Simulation summary

Task: estimate the TASK result for Ag2PdO2 (Immm) (on the r2SCAN structure).
Answer: calculated least direct gap 1.47 eV

Q: What does r2SCAN+D4 give for Bi₂MnTe₄ (R-3m)?
A: The spin moment of Mn is 4.48 μB.
In the lab, it shows an ordered moment of 4.04 μB (for Mn, 10 K, neutron powder diffraction).

Q: What does MS2 give for Mo2N (I41/amd)?
A: The spin moment of Mo is 0.00 μB.

Task: estimate the HISS result for chalcopyrite CuInTe₂ (using the r2SCAN-rVV10 relaxed structure).
Answer: calculated least direct gap 1.36 eV
As measured, it has a band gap of 0.95 eV (chalcopyrite, 298 K).

Task: estimate the AM05 result for scheelite-type LiLuF₄.
Answer: elastic constant C33 164 GPa, elastic constant C44 39.4 GPa and elastic constant C66 22.3 GPa

Q: What does MS2 give for Pd3Pb (Pm-3m)?
A: The lattice constant a is 4.036 Å.
In experiments on it, a = 4.01 Å (L1_2 (AuCu3 type)).

Q: What does PBEsol give for chalcopyrite CdSiAs₂?
A: The lattice constant a is 5.876 Å and the lattice constant c is 10.959 Å.
In the lab, it shows a = 5.884, c = 10.882 Å (chalcopyrite, 298 K).

Task: estimate the r2SCAN+D4 result for RbY(TeO₃)₂ (Pnma).
Answer: volume 17.7 Å³ per atom
In experiments on RbY(TeO3)2 (Pnma), the volume is 17.90 Å³/atom (298 K, diffraction).